DFT results

Compound; Symmetry; Case; lab value; Method; Remark; Result
Rh3Au; Pm-3m, cubic; -; -; LDA+SOC; -; magnetization M 0.00 μB per atom
SiGe; P63mc; -; -; GFN1-xTB (tight binding); -; lowest q = 0 optical phonon frequency ν_opt (minus sign if imaginary) 34.87 cm⁻¹
CsAlS2; C2/c, monoclinic; -; -; r2SCAN+D4; -; "directionally averaged hole effective mass (harmonic mean) 1.885 m_e; highest zone-center phonon frequency of the computed cell 528.4 cm⁻¹"
vulcanite cupric telluride; -; +3% (001) biaxial strain; unstrained CuTe (Pmmn): volume 22.45 Å³/atom (diffraction); r2SCAN+rVV10; -; atomic volume 23.3 A^3/atom
InGaPSb; Cc, monoclinic; -; -; hybrid DFT (HSE06); -; "average distance between In and its 4 nearest neighbours 2.688 Å; average distance between Ga and its 4 nearest neighbours 2.522 Å"
AlBSb2; P-4m2, tetragonal; -; -; PET-OMat-S (machine-learned potential); -; lowest q = 0 optical phonon frequency ν_opt (minus sign if imaginary) 54.24 cm⁻¹
MgSc2Zr; P4/mmm, tetragonal; -; -; DFT-LDA; -; "electronic density of states near the Fermi level (within about 0.2 eV) 1.165 states/eV per atom; mean magnitude of the group velocity on the Fermi surface 2.176 10⁵ m/s"
KNaSnF6; P312; -; -; hybrid DFT (HSE06); -; formation energy -2.83 eV/atom
NaLaHfO4; P4/nmm, tetragonal; -; -; DFT (r2SCAN); -; formation energy -3.30 eV/atom
Ta5V; P-3m1, trigonal; -; -; SevenNet-0 (machine-learned potential); -; "C44 18.12 GPa; VRH Poisson's ratio 0.455; vL (polycrystal) 3.703 km/s; transverse elastic wave velocity in the polycrystal 1.068 km/s; elastic Debye temperature θD 139.5 K"
Ga4AlP2As3; R3m; +3% biaxial strain in the (0001) plane, other dimensions held; -; hybrid DFT (HSE06); -; "calculated min. direct gap 1.393 eV; energy relative to the unstrained structure 22.92 meV per atom; avg. in-plane stress (+ = tension) 5.215 GPa"
3R-TaSe2; R3m; at 6 GPa; -; r2SCAN+D3(BJ); without LO-TO splitting; highest Γ-point phonon frequency 267 cm⁻¹